We ran PBE0@PBE on the (11-20) Ge₃SSeTe surface (P3m1) (9.9 Å film) and found that its calculated Eg^dir is 1.706 eV.

When the (110) HgTe surface (F-43m) (4.6 Å film) is calculated with PW91, the calculated Eg^dir is 1.399 eV. Experiment gives bulk HgTe (F-43m) a band gap of 0.0 eV (300 K).

We ran HSE06@PBE on a free-standing 2D crystal of MoW₂S₅Se (Cm) (1 layer) and found that its calculated Eg^dir is 2.395 eV.

We ran GGA-PBEsol on the (11-20) surface of Hg2Zn3S4Se (R3m) (5.9 Å film) and found that its calculated Eg^dir is 1.797 eV.

We ran GGA-PBEsol on H₄NF-I and found that its calculated Eg^dir is 9.310 eV.

We ran PW91 on the (11-20) surface of MgZnO2 (R-3m) (9.0 Å film) and found that its calculated Eg^dir is 1.121 eV. As measured, MgZnO2 (alloy, P63mc) has a band gap of 4.5 eV (film).

We ran LDA on a free-standing 2D crystal of TaInS₂Se₂ (Pm) (1 layer) and found that its calculated Eg^dir is 0.246 eV.

When the (001) beta-SnTe surface (15.7 Å film) is calculated with LDA (VWN), the calculated Eg^dir is 0.226 eV. Experiment gives bulk SnTe (rock-salt, Fm-3m) a band gap of 0.3 eV (0 K, direct).